When Ba$_2$TiSnO$_6$ (#123) ((110)-plane biaxial strain: -2.25%, cell clamped out of plane) is calculated with rigid-ion Morse (force field), the energy relative to the unstrained cell is 17.44 meV/atom and the mean in-plane stress, positive in tension is -9.768 GPa.
We ran PBE+D3(BJ) on ordered W$_{0.5}$Mo$_{0.5}$S$_{1.5}$Se$_{0.5}$ (#156) and found that its formation energy is -0.9 eV/atom.
We ran DFT (PBE) on Fe$_2$CuNi (#156) and found that its density is 8.336 g/cm³, its mean distance to the nearest neighbour is 2.506 Å, its lattice constant a is 2.521 Å, its lattice constant c is 8.465 Å and its mean distance from the Cu site to its 12 nearest neighbours is 2.551 Å.
We ran DFT (PBEsol) on ordered Mg$_{0.5}$Zn$_{0.5}$SnO$_2$ (#107) and found that its computed band gap is 1.5 eV.
When 4H-Ge (#194) is calculated with DFT (PBEsol), the lowest optical phonon at the zone centre (negative if imaginary) is 42.47 cm⁻¹.
We ran SevenNet-l3i5 (machine-learned potential) on BaTiO$_3$ (#221) (using the SrTiO$_3$ cell parameters) and found that its lowest optical phonon at the zone centre (negative if imaginary) is -42.86 cm⁻¹.
When YCo$_2$Si$_2$ (#139) is calculated with DFT (PBEsol), the volume is 14 Å³/atom.
We ran DFT (PBEsol) on LaGa$_2$N$_3$ (#164) and found that its elastic constant C44 is 56.07 GPa.
When omega-phase Ti is calculated with DFT (LDA), the density of states within about 0.2 eV of the Fermi level is 1.034 states/eV per atom and the mean Fermi velocity is 2.222 10⁵ m/s.
We ran HSE06@PBE on ordered Al$_{0.5}$In$_{0.5}$N (#38) and found that its computed smallest direct gap is 1.182 eV. Experimentally, Al0.5In0.5N (alloy, wurtzite, P63mc) has an optical gap of 2.56 eV (film, sputtered on sapphire, degenerate n-type 10^20-10^21 cm-3, Burstein-Moss shifted).
When RhCo (#164) is calculated with DFT (PBE), the lattice constant a is 2.653 Å, the lattice constant c is 8.388 Å, the density is 10.51 g/cm³ and the mean distance to the nearest neighbour is 2.522 Å.
When La$_3$Ti$_2$N$_3$O$_4$ (#119) ([110] axis strained uniaxially by -1%) is calculated with DFT (PBE), the lattice constant a is 3.930 Å, the lattice constant c is 20.86 Å, the density is 6.373 g/cm³, the mean distance to the nearest neighbour is 2.155 Å, the shortest distance from Ti to its first shell of neighbours is 1.932 Å and the longest distance from Ti to its first shell of neighbours is 1.983 Å.
We ran GW (G0W0 from PBE) on CuAu-ordered GaP$_{0.5}$As$_{0.5}$ (#115) and found that its computed band gap is 1.7 eV. As measured, GaP0.5As0.5 (alloy, F-43m) has a band gap of 2.05 eV.
We ran revPBE+D3 on In$_2$GaSb$_3$ (#119) and found that its lowest optical phonon at the zone centre (negative if imaginary) is 37.28 cm⁻¹.
We ran SevenNet-0+D3(BJ) (machine-learned potential) on ScSb$_3$Se$_3$Te$_3$ (#160) and found that its bulk modulus is 41 GPa.
When Ti$_3$WSi$_8$ (#38) (+2% strain along [100], no Poisson relaxation) is calculated with PET-OMAD-S (machine-learned potential), the energy relative to the unstrained cell is 4.331 meV/atom and the uniaxial stress, positive in tension is 4.886 GPa.
We ran DFT (PBEsol) on MgTaNbO6 (P42nm) (+2.25% biaxial strain in the (001) plane) and found that its volume is 12 Å³/atom.
We ran DFT (LDA) on a sheet of GaS and found that its lowest optical phonon at the zone centre (negative if imaginary) is 69.26 cm⁻¹.
We ran DFT (LDA) on ordered As$_2$S$_2$Te$_{0.5}$Se$_{0.5}$ (#44) ([100] axis strained uniaxially by -1.5%) (remark: doubtful: it relaxed to a cell whose proportions differ from the given one's by over 8%) and found that its energy relative to the unstrained cell is 1.708 meV/atom and its uniaxial stress, positive in tension is -1.582 GPa.
When Cr3Hf2ZrN6 (Amm2) (at 8 GPa) is calculated with SevenNet-0 (machine-learned potential), the volume is 10 Å³/atom.
We ran PW91 on NbBi (#109) and found that its lowest optical phonon at the zone centre (negative if imaginary) is 83.10 cm⁻¹.
We ran PET-OMAD-S (machine-learned potential) on c-ZrO$_2$ (at a pressure of 8 GPa) and found that its volume is 10 Å³/atom. In the lab, ZrO2 (Fm-3m) at ambient pressure shows a volume of 11.34 Å³/atom (diffraction).
We ran PET-MAD-S 1.6 (machine-learned potential) on MgPdF4 (Cmmm) and found that its volume is 12 Å³/atom.
When MnFe (#123) ([001] axis strained uniaxially by +1.6%) is calculated with MEAM (force field), the volume is 12 Å³/atom.
When LiO$_4$I (#88) is calculated with DFT (PBE), the electron effective mass is 0.65 m_e.
When RhCoAl$_4$ (#123) is calculated with MACE-MPA-0 (machine-learned potential), the elastic constant C44 is 57.44 GPa, the Poisson's ratio (Hill average) is 0.282, the longitudinal speed of sound in a polycrystal is 6.857 km/s, the transverse speed of sound in a polycrystal is 3.780 km/s and the elastic Debye temperature is 500.4 K.
We ran PBE+D3(BJ) on Ca$_3$AsSb (#221) ([110] axis strained uniaxially by +2.4%) and found that its volume is 32 Å³/atom.
We ran DFT (r2SCAN) on ordered Ge$_{0.1}$Si$_{0.9}$ (#160) ([1-100] axis strained uniaxially by +2%) and found that its hole mass (harmonic mean over directions) is 0.204 m_e.
We ran PBE+U on RbNa7Mn2O6 (C2/m) and found that its magnetic moment is 0.0 μB/atom.
When ordered Ba$_{0.5}$Sr$_{0.5}$TiO$_3$ (#38) (-1.2% equibiaxial strain in (001)) is calculated with DFT (PBEsol), the longest distance from O to its first shell of neighbours is 2.066 Å and the strain normal to the (001) plane is 0.741 %.
We ran PET-OMat-S (machine-learned potential) on Si$_3$C (#156) and found that its volume is 15 Å³/atom.
When Ag5AuSn2 (Amm2) is calculated with SevenNet-0 (machine-learned potential), the bulk modulus is 74 GPa.